- Si2Sn2Sr (P-3m1, #164): PET-OMat-S (machine-learned potential) C44 31.85 GPa
- MnPt2Co (P3m1): PET-OMat-S (machine-learned potential) (remark: not the ground state) C44 31.53 GPa, Poisson's ratio (Hill) 0.379, vL (polycrystal) 3.938 km/s, polycrystalline transverse sound velocity 1.740 km/s, Debye temperature from elastic constants 241.5 K
- HgSeTeZn (P3m1, #156): PET-MAD-S 1.6 (machine-learned potential) C44 15.10 GPa, Poisson's ratio (Hill) 0.326, vL (polycrystal) 3.257 km/s, polycrystalline transverse sound velocity 1.655 km/s, Debye temperature from elastic constants 179.7 K
- Sn3Se2Te (P-3m1): SevenNet-0 (machine-learned potential) C44 35.33 GPa, Poisson's ratio (Hill) 0.298, vL (polycrystal) 3.290 km/s, polycrystalline transverse sound velocity 1.765 km/s, Debye temperature from elastic constants 190.2 K
- rock-salt tin arsenide (Fm-3m, #225): LDA C44 29.17 GPa
- rhodium (Rh): PBE C44 187.0 GPa [measured: C44 184 GPa (single crystal)]
- zinc-blende tantalum carbide: PBEsol C44 85.55 GPa, Poisson's ratio (Hill) 0.347, vL (polycrystal) 5.434 km/s, polycrystalline transverse sound velocity 2.631 km/s, Debye temperature from elastic constants 367.1 K [measured: TaC (Fm-3m): Poisson's ratio 0.24 (298 K); TaC (NaCl type, Fm-3m): Debye temperature 616 K (calorimetric)]
- Au (Fm-3m): r2SCAN C44 25.55 GPa, Poisson's ratio (Hill) 0.444, vL (polycrystal) 3.091 km/s, polycrystalline transverse sound velocity 0.980 km/s, Debye temperature from elastic constants 127.9 K [measured: C44 42 GPa (fcc, 298 K), Poisson's ratio 0.44 (fcc), longitudinal speed of sound 3200 m/s (typical value), transverse speed of sound 1200 m/s (293 K, hard-drawn), Debye temperature 165 K (fcc, 0 K, calorimetric)]
- δ-hafnium nitride: PBE C44 125.9 GPa, Poisson's ratio (Hill) 0.250, vL (polycrystal) 5.937 km/s, polycrystalline transverse sound velocity 3.428 km/s, Debye temperature from elastic constants 500.9 K [measured: C44 150 GPa (rock salt), Poisson's ratio 0.25 (cubic), Debye temperature 291 K (NaCl type, 298 K, diffraction, X-ray Debye-Waller factors)]
- Pt (Fm-3m): WC C44 76.83 GPa, Poisson's ratio (Hill) 0.394, vL (polycrystal) 4.164 km/s, polycrystalline transverse sound velocity 1.743 km/s, Debye temperature from elastic constants 236.8 K [measured: C44 76.5 GPa (fcc), Poisson's ratio 0.38 (polycrystal, 295 K), longitudinal speed of sound 3.96 km/s (298 K), transverse speed of sound 1730 m/s (293 K), Debye temperature 240 K (calorimetric, low-temperature limit)]
- CdPb2Se3 (P-3m1, #164): PET-MAD-S 1.6 (machine-learned potential) C44 26.85 GPa, Poisson's ratio (Hill) 0.332, vL (polycrystal) 3.225 km/s, polycrystalline transverse sound velocity 1.618 km/s, Debye temperature from elastic constants 179.7 K
- molybdenum (Mo): PW91 C44 97.32 GPa, Poisson's ratio (Hill) 0.306, vL (polycrystal) 6.374 km/s, polycrystalline transverse sound velocity 3.369 km/s, Debye temperature from elastic constants 447.1 K [measured: C44 109 GPa (body-centered cubic, quoted earlier experiment), Poisson's ratio 0.32, longitudinal speed of sound 6300 m/s (typical value), transverse speed of sound 3.35 km/s (polycrystal, 295 K), Debye temperature 380 K (bcc, mean value)]